Simulation summary

At the DFT-PBEsol level, orthorhombic CsLuO₆Ti₂ (Amm2) (at p = 4.5 GPa) shows a mean electron effective mass of 1.55 m_e.

At the DFT-PBE level, Se (P3121) (remark: doubtful: it relaxed to a cell whose proportions differ from the given one's by over 8%) shows a volume of 29 Å³/atom. Experimentally, Se (P3121) has a volume of 26.10 Å³/atom (diffraction).

At the DFT-PBEsol level, rhombohedral GaIn₃Sb₄ (R3m) shows a density of 5.648 g/cm³, a mean distance to the nearest neighbour of 2.756 Å, a lattice constant a of 4.540 Å, a lattice constant c of 44.53 Å and a mean distance from the Sb site to its 4 nearest neighbours of 2.782 Å.

At the DFT (r2SCAN) level, β-P₂Zn (P2₁/c) shows a mean electron effective mass of 0.30 m_e.